Crystal & Space group & System & Theory & Remark & Result & experimental value \\
\hline
C54 titanium digermanide & Fddd & sheared by +4.5% between the [001] and [010] axes & optB88-vdW & - & near-Fermi-level density of states (DOS, window half-width ≈ 0.2 eV) 0.362 states/eV per atom & - \\
HfTiO4 & P21212 & +3% shear strain between [100] and [010] & LDA & - & elastic strain energy 3.483 meV/atom; shear stress 3.444 GPa & - \\
AuCuSnBi & P3m1 & - & PBE & - & min. optical phonon freq. at Γ (imag. as negative) 67.66 cm-1 & - \\
CuCr4AlTe8 & F-43m & - & PBE & - & volume 26 Å³/atom & - \\
Ga$_4$TeSe$_2$S & P3m1 & - & PBE+D3(BJ) & - & formation enthalpy -0.5 eV per atom & - \\
Ti$_3$Ta$_3$C$_4$Si$_2$ & P3m1 & - & SevenNet-0 (machine-learned potential) & without LO-TO splitting & highest phonon wavenumber at q = 0 (without LO–TO splitting) 643 cm-1 & - \\
rhombohedral PbCs4CTe & R3m, rhombohedral & - & r²SCAN & - & calculated E$_g$ (direct) 1.211 eV & - \\
Sn$_2$SSe$_3$ & P3m1 & - & r²SCAN & doubtful: it includes the strain energy of another functional's geometry & formation enthalpy -0.4 eV per atom & - \\
HgSiNP & P3m1 & +1.5% uniaxial deformation along [11-20], cell otherwise fixed & rSCAN & - & elastic strain energy 1.850 meV/atom; tension-positive uniaxial stress 2.305 GPa & - \\
GaAl$_2$N$_3$ & Pm & - & PBE & - & direction-averaged hole mass m$_h$ (harmonic mean) 0.606 m_0 & - \\
Rh2O3(II)-type indium oxide & - & - & PBE & - & volume 13 Å³/atom & In2O3 (R-3c): volume 12.61 Å³/atom (diffraction) \\
Ti2Si3C3Sn2 & R3m & - & LAK & doubtful: it includes the strain energy of another functional's geometry & formation enthalpy 0.5 eV per atom & - \\
Ba$_3$ZrPb$_2$O$_9$ & P-3m1 & - & PBEsol & - & formation enthalpy -2.3 eV per atom & - \\
NiCu3 & R-3m & +1% biaxial strain in the (0001) plane & PBE & - & volume 12 Å³/atom & - \\
Ba$_2$ZrSnO$_6$ & P4/mmm & -2.4% (110) biaxial strain & PBEsol & - & elastic strain energy 19.36 meV/atom; mean biaxial stress (tension positive) -9.187 GPa & - \\
Hf2ZrS6 & C2/m & +1.5% biaxial strain in the (001) plane & PBE+D3(BJ) & - & d$_{max}$ from S to its first coordination shell 2.570 Å; lattice strain Δd/d$_0$ of the (001) planes -0.603 % & - \\
iridium & - & - & PBE & - & incompressibility 350 GPa & bulk modulus 371 GPa (polycrystal, 298 K) \\
Sn$_3$Si$_2$Ge$_5$ & R3m & - & r²SCAN & - & formation enthalpy 0.1 eV per atom & - \\
In$_3$Al$_2$GaSe$_4$Te$_2$ & - & 2D sheet, uniaxially strained by +1.5% along a shortest lattice vector & PBE+D4 & - & VBM depth below vacuum 5.7 eV & - \\
PtCdS$_2$ & P4/mmm & - & MACE-MPA-0 (machine-learned potential) & - & min. optical phonon freq. at Γ (imag. as negative) -69.06 cm-1 & - \\
elpasolite CLYC & Fm-3m & under uniaxial strain of -1.6% in the [001] direction & LDA & - & volume 26 Å³/atom & unstrained Cs2LiYCl6 (Fm-3m): volume 28.82 Å³/atom (diffraction) \\
Ir$_4$ZnAlB$_4$ & C2/m & - & r²SCAN & doubtful: it includes the strain energy of another functional's geometry & formation enthalpy -0.4 eV per atom & - \\
Fe$_2$NiCu & Cm & - & PBEsol & - & formation enthalpy 0.1 eV per atom & - \\
VNbO$_4$ & I-4m2 & FM state & PBEsol & - & formation enthalpy -2.6 eV per atom & - \\
HfZr3O8 & Immm & - & HSE06 & - & calculated E$_g$ (direct) 5.229 eV & - \\
AgAl & R-3m & +1.2% biaxial strain in the (0001) plane & LDA & - & near-Fermi-level density of states (DOS, window half-width ≈ 0.2 eV) 0.326 states/eV per atom; mean carrier speed at the Fermi energy 10.38 10⁵ m/s; elastic strain energy 2.578 meV/atom; mean biaxial stress (tension positive) 2.212 GPa & - \\
SiGe$_2$N$_4$ & P2$_1$/m & - & MS2 & doubtful & direction-averaged hole mass m$_h$ (harmonic mean) 1.401 m_0 & - \\
Pt$_5$PdGe$_2$Si & Amm2 & - & PET-OMat-S (machine-learned potential) & - & min. optical phonon freq. at Γ (imag. as negative) 43.59 cm-1 & - \\
AgAlOSe & Pmm2 & at a pressure of 2 GPa & revPBE+D3(BJ) & - & volume 20 Å³/atom & - \\
strontium zirconate & Cmcm & - & PBE0@PBE & - & calculated E$_g$ (direct) 6.146 eV & - \\
GaAl$_2$Sb$_3$ & I-4m2 & - & PBE & - & calculated band gap 0.6 eV & - \\
HfTiV$_2$O$_8$ & P2 & -0.8% (001) biaxial strain & PBE & - & calculated band gap 0.0 eV & - \\